CoB2O4 (cobalt metaborate) (C2/c) | PBEsol+U (remark: not the ground state; doubtful) | calculated widest gap near the Fermi level 1.964 eV
Na5PuO6 (C2/m), F substitutional on O (site 1 of 2), 1 in 18 | rVV10+U (remark: doubtful) | calculated widest gap near the Fermi level 1.749 eV
Sn2NiF6, Pt substitutional on Ni in a sheet, 1 in 4 | DFT-HSE06 | calculated widest gap near the Fermi level 3.736 eV | calculated gap between filled and empty levels 3.736 eV | net spin moment of the cell 8 μB | largest spin moment on one atom 1.805 μB
Sc3AlO6 (C2/m), neutral Sc vacancy (6-fold site), 40-atom cell | DFT-HSE06 | calculated widest gap near the Fermi level 3.267 eV | calculated gap between filled and empty levels 0.000 eV | net spin moment of the cell 3 μB | largest spin moment on one atom 0.682 μB
Rb2MnF5 (P4/mmm), Ti substituting for Mn, 1 in 4 | DFT-HSE06 (remark: doubtful) | calculated widest gap near the Fermi level 2.038 eV
MgZnSn2As4 (I-4), In substituting for Mg, 1 in 5 | MS0 | calculated widest gap near the Fermi level 0.319 eV | calculated gap between filled and empty levels 0.000 eV
NaScP2S6 (Fdd2), I substituting for S (site 2 of 3), 1 in 24 | DFT (LDA) | calculated widest gap near the Fermi level 1.181 eV | calculated gap between filled and empty levels 0.326 eV
Ba2CoSi2O7 (C2/c), F substitutional on O (site 2 of 4), 1 in 28 | HISS | calculated widest gap near the Fermi level 3.058 eV | calculated gap between filled and empty levels 3.058 eV | net spin moment of the cell 11 μB | largest spin moment on one atom 2.644 μB
BaRuO4 (P21/c), N substituting for O (site 4 of 4), 1 in 16 | PBE0 | calculated widest gap near the Fermi level 2.544 eV | calculated gap between filled and empty levels 2.544 eV | net spin moment of the cell 7 μB | largest spin moment on one atom 0.945 μB
Ba5P4 (Cmce) | DFT-HSE06 | calculated widest gap near the Fermi level 1.599 eV | calculated gap between filled and empty levels 1.599 eV
BaNi2As2O8 (R-3) | r²SCANh | calculated widest gap near the Fermi level 4.163 eV | calculated gap between filled and empty levels 4.163 eV | largest spin moment on one atom 1.735 μB; vs measured: ordered moment = 2 μB (for Ni, 4.2 K, neutron diffraction)
Ca6GeO8 (Fm-3m), neutral O interstitial, 30-atom cell | DFT-PBEsol | calculated widest gap near the Fermi level 2.727 eV | calculated gap between filled and empty levels 2.727 eV
Cu2ZnI4 (P-42m), Ga substituting for Zn, 1 in 4 | DFT-r2SCAN | calculated widest gap near the Fermi level 1.269 eV | calculated gap between filled and empty levels 0.193 eV; vs measured: Cu2ZnI4 (I-42m): band gap = 3.1 eV (film, optical absorption)
TiSnS3Se, neutral S monovacancy (site 4 of 6) in a sheet, 36-atom cell | DFT-HSE06 | calculated widest gap near the Fermi level 1.114 eV | calculated gap between filled and empty levels 1.114 eV | net spin moment of the cell 2 μB | largest spin moment on one atom 0.551 μB
rutile germanium oxide (P42/mnm) | DFT-PBEsol | calculated widest gap near the Fermi level 1.561 eV | calculated gap between filled and empty levels 1.561 eV; vs measured: band gap = 4.68 eV (rutile, 10 K, optical absorption)
BeHg3S4 (P1), Al substitutional on Hg (site 3 of 3), 1 in 12 | rVV10 | calculated widest gap near the Fermi level 0.401 eV | calculated gap between filled and empty levels 0.000 eV
BaYCuTe3 (Cmcm), Sb substituting for Te (6-fold site), 1 in 18 | DFT-PBEsol | calculated widest gap near the Fermi level 0.241 eV | calculated gap between filled and empty levels 0.000 eV
BaSr2MoN4 (Pmn21), P substitutional on N (site 1 of 3), 1 in 16 | HISS | calculated widest gap near the Fermi level 3.064 eV | calculated gap between filled and empty levels 3.064 eV
KNaTeBr6 (P312), neutral Br monovacancy, 27-atom cell | DD-RSH-CAM (remark: doubtful) | calculated widest gap near the Fermi level 3.062 eV
GeAs2Te4 (R-3m) | sX-LDA | calculated widest gap near the Fermi level 0.443 eV | calculated gap between filled and empty levels 0.443 eV
Pd3Zn2O8 (C2/m) | DFT-HSE06 | calculated widest gap near the Fermi level 2.494 eV | calculated gap between filled and empty levels 2.494 eV
M-type lutetium orthotantalate (C2/c) | DD-RSH-CAM | calculated widest gap near the Fermi level 6.703 eV | calculated gap between filled and empty levels 6.703 eV
CdPo (cadmium polonide) (F-43m) | DFT-HSE06 | calculated widest gap near the Fermi level 0.260 eV | calculated gap between filled and empty levels 0.260 eV
Y3Sc5N8 (Pm), neutral Sc monovacancy (site 1 of 5), 32-atom cell | DFT-HSE06 (remark: doubtful: the moment doesn't fit the electron count, so bands are partly filled on this k-mesh) | calculated widest gap near the Fermi level 0.556 eV | calculated gap between filled and empty levels 0.000 eV | net spin moment of the cell 1.5 μB | largest spin moment on one atom 0.398 μB
Sc6Al2PO11 (P1), middle pair | r²SCAN+rVV10 | calculated widest gap near the Fermi level 1.994 eV | calculated gap between filled and empty levels 1.994 eV
TaCl3Br (Immm), Se substituting for Br, 1 in 8 | r²SCAN+D3(BJ) | calculated widest gap near the Fermi level 0.866 eV | calculated gap between filled and empty levels 0.866 eV
orthorhombic GeS (Pnma), Nb substituting for Ge, 1 in 16 | DFT-HSE06 | calculated widest gap near the Fermi level 0.928 eV | calculated gap between filled and empty levels 0.928 eV | net spin moment of the cell 3 μB | largest spin moment on one atom 1.745 μB; vs measured: undoped GeS (orthorhombic, Pnma): band gap = 1.8 eV
alpha-arsenic(III) selenide | optPBE-vdW | calculated widest gap near the Fermi level 1.224 eV | calculated gap between filled and empty levels 1.224 eV; vs measured: band gap = 1.99 eV (an indirect gap, at 10 K, by electroabsorption, on a single crystal)
NaBaHgBi (F-43m), neutral Na on the Hg site, 32-atom cell | HSE12s (remark: doubtful) | calculated widest gap near the Fermi level 0.616 eV | net spin moment of the cell 1 μB | largest spin moment on one atom 0.046 μB
Ba2SiSe4 (Ama2), Al substitutional on Si, 1 in 4 | DFT-HSE06 | calculated widest gap near the Fermi level 3.480 eV | calculated gap between filled and empty levels 0.000 eV
Ge2Si13As (P1), middle pair | DFT-HSE06 | calculated widest gap near the Fermi level 0.711 eV | calculated gap between filled and empty levels 0.000 eV
SrSnO3 (strontium tin oxide) (Imma) | DFT (LDA) | calculated widest gap near the Fermi level 2.122 eV | calculated gap between filled and empty levels 2.122 eV; vs measured: SrSnO3 (orthorhombic perovskite, Pnma): band gap = 4.27 eV (indirect)